First-principles data

Compound & Symmetry & expt. & Functional & Remark & Volume per atom [Å³/atom] \\
\hline
half-Heusler LiCdAs & #216 & - & PBE+D3(BJ)+U & - & 20 \\
Si$_2$GeO$_6$ & #21 & - & WC & - & 15 \\
zinc blende aluminum antimonide & - & volume = 28.86 Å³/atom (diffraction) & rSCAN & - & 30 \\
SnGe & F-43m & - & GGA-PBE & - & 30 \\
HfMoSi & #62 & - & GGA-PBEsol & - & 16 \\
MnFeAl2Sn2 & P-4m2 & - & PET-OMat-S (machine-learned potential) & - & 17 \\
Pb3SSeTe & P3m1, trigonal & - & DFT-LDA & - & 28 \\
InGaS$_2$ & #31 & - & r²SCAN & doubtful: it relaxed to a cell whose proportions differ from the given one's by over 8% & 23 \\
Ni$_2$Cu$_5$ & #12 & - & GGA-PBEsol & - & 11 \\
pyrite-type rhodium diselenide & - & volume = 17.84 Å³/atom (diffraction) & PET-OMAD-S (machine-learned potential) & - & 18 \\
GeSi$_2$N$_4$ & #11 & - & PET-MAD-S 1.6 (machine-learned potential) & - & 11 \\
InAl$_3$O$_6$ & #146 & - & MACE-MPA-0 (machine-learned potential) & - & 10 \\
CdZn2Te3 & P3m1 & - & bond-order (force field) & - & 29 \\
Hf$_3$C$_2$N & #12 & - & GGA-PBEsol & - & 12 \\
RuRh$_2$PtAl$_4$ & #99 & - & GGA-PBEsol & - & 13 \\
Cd$_5$S$_3$SeTe & #160 & - & GGA-PBEsol & - & 27 \\
FePd$_2$Pt & #69 & - & GGA-PBE & - & 15 \\
Ge$_2$ZrTiO$_8$ & #82 & - & GGA-PBEsol & - & 10 \\
VNbO$_4$ & #65 & - & GGA-PBEsol & - & 11 \\
fluorite-type CoSi2 & Fm-3m & volume = 12.87 Å³/atom (diffraction) & GGA-PBE & - & 13 \\
graphite (carbon) & #194 & volume = 8.82 Å³/atom (diffraction) & DFT-LDA & - & 9 \\
Hf$_2$ZrTiS$_8$ & #10 & - & MACE-MPA-0+D3(BJ) (machine-learned potential) & - & 21 \\
SrNiO$_2$ & #63 & volume = 14.34 Å³/atom (diffraction) & PET-OMat-S (machine-learned potential) & - & 14 \\
SnGeTe2 & P4/mmm & - & MACE-MPA-0 (machine-learned potential) & - & 30 \\